| Formula | Space group | System | Method | Mean atomic volume [Å3/atom] | expt. |
|---|---|---|---|---|---|
| hcp Ru | P63/mmc | at 2 GPa | PET-MAD-S 1.6 (machine-learned potential) | 13.4 | Ru (P63/mmc) at ambient pressure: volume = 13.57 Å³/atom (diffraction) |